Simulation summary

calcite-type iron borate; PBE+U (remark: not the ground state); largest spin moment on one atom: 4.282 μB [measured: ordered moment = 4.7 μB (for Fe, at 77 K)]
rhombohedral Nb4MoCN4 [No. 160], under an applied pressure of 7.5 GPa; r2SCAN meta-GGA; volume: 10 Å³ per atom
monoclinic Mg2HgZnTe4 [No. 8]; PBE0@PBE; calculated band gap: 2.4 eV
monoclinic Na3Cr6O13 [No. 12]; PBE+U; largest spin moment on one atom: 2.750 μB
rhombohedral GaBN2 [No. 160], under an applied pressure of 10 GPa; GGA-PBEsol; volume: 8 Å³ per atom
InGaSb2 [F-43m]; WC; formation energy: -0.1 eV per atom
Ti8C5 [R-3m], +1.5% biaxial strain in the (0001) plane, other dimensions held; GFN1-xTB (tight binding); energy relative to the unstrained cell: 8.378 meV/atom; mean in-plane stress, positive in tension: 6.886 GPa
cubic CaCu3Sn4O12 [No. 204]; GGA-PBEsol; calculated band gap: 0.5 eV
rhombohedral GaAl2InO6 [No. 146], [1-100], [0001] shear strain component = +1.5%; r2SCAN meta-GGA (remark: doubtful: the differences between the cells may be largely numerical noise or rounding); mean electron effective mass: 0.32 electron masses
tetragonal VPdGe [No. 129]; PET-MAD-S 1.6 (machine-learned potential); volume: 15 Å³ per atom
monoclinic Zr2CoNiSi4 [No. 6], under biaxial strain of +1.5% in the (001) plane, other dimensions fixed; GGA-PBEsol; calculated band gap: 0.0 eV
trigonal Al4TeSeS2 [No. 156]; PET-OMAD-S+D3(BJ) (machine-learned potential); bulk modulus: 36 GPa
Sr3P4 [Fdd2]; WC (remark: doubtful: it includes the strain energy of another functional's geometry); formation energy: -1.1 eV per atom
trigonal HgCd2S2Se [No. 156]; GGA-PBE (remark: doubtful: the gap is so narrow that the bands may be inverted); hole mass (harmonic mean over directions): 0.090 m_e
rhombohedral InAlO3 [No. 161]; GGA-PBE; volume: 11 Å³ per atom
trigonal Cu2InAlO4 [No. 164], in the unit cell of Cu2GaAlO4; SevenNet-l3i5+D3(BJ) (machine-learned potential) (remark: without LO-TO splitting); highest zone-center phonon frequency: 874 cm⁻¹
rhombohedral CdHg4S5 [No. 160], (0001)-plane biaxial strain: -0.8%; SevenNet-l3i5 (machine-learned potential); volume: 27 Å³ per atom
trigonal MgCdZnS3 [No. 156]; PW91; mean electron effective mass: 0.25 electron masses
Nb3W3C5 [Cm], +1.6% biaxial strain in the (001) plane; GGA-PBE; volume: 12 Å³ per atom
hexagonal Ta4C3Si [No. 194]; r2SCAN meta-GGA; density of states within about 0.4 eV of the Fermi level: 0.346 states/eV per atom; shear modulus (Hill average): 152.2 GPa; Young's modulus (Hill average): 386.8 GPa; elastic constant C11: 433.2 GPa; elastic constant C12: 196.6 GPa; elastic constant C13: 212.2 GPa
CoIrNi2Si4 [Pm]; PW91; density of states within about 0.2 eV of the Fermi level: 0.365 states/eV per atom
rhombohedral Cs2CdSeSO6 [No. 160], under an applied pressure of 1.5 GPa; GGA-PBEsol (remark: doubtful); hole mass (harmonic mean over directions): 6.028 m_e
monoclinic In4Se3S [No. 8]; PBE+D3(BJ); shortest distance from Se to its first shell of neighbours: 2.649 Å; longest distance from Se to its first shell of neighbours: 2.667 Å
rock-salt titanium carbide, under an applied pressure of 5 GPa; GGA-PBEsol; volume: 10 Å³ per atom [measured: TiC (Fm-3m) at ambient pressure: volume = 10.13 Å³/atom (diffraction)]